Computed values

Crystal & Symmetry & System & Method & Result & measured \\
\hline
tetragonal scheelite BiVO4 & I41/a & - & r2SCAN & volume 12.7 Å³ per atom & BiVO4 (Pbcn): volume = 13.51 Å³/atom (diffraction) \\
FePdNi$_4$ & P-3m1, #164 & (1,1) superlattice & PBEsol+SOC & net spin moment 0.89 μB/atom & - \\
Cs$_2$RuI$_6$ & Fm-3m, #225 & - & HSE12s & net spin moment 0.22 μB/atom & - \\
Ag$_3$Au$_3$Sn$_2$ & Pmn2$_1$, #31 & (2,2) superlattice & r2SCAN & volume 19.1 Å³ per atom & - \\
Li3AgH4S4 & P2 & - & HSE06 & electron effective mass m* 0.44 m₀ & - \\
As2 Cs3 K2 Rb1 & P3m1 & - & PET-OMAD-S (machine-learned potential) & shear modulus (VRH average) 6.85 GPa; Hill-averaged Young's modulus 17.21 GPa; elastic stiffness coefficient c$_{11}$ 22.21 GPa; elastic stiffness coefficient c$_{12}$ 8.22 GPa; elastic stiffness coefficient c$_{13}$ 5.67 GPa; elastic stiffness coefficient c$_{33}$ 22.53 GPa & - \\
Ca2Ni3CuSiGe & P3m1 & 2 + 2 superlattice & PBEsol & ΔE$_f$ -0.47 eV atom⁻¹ & - \\
Sr2Pd4ZnGe3 & P-4m2 & - & PBEsol & ΔE$_f$ -0.70 eV atom⁻¹ & - \\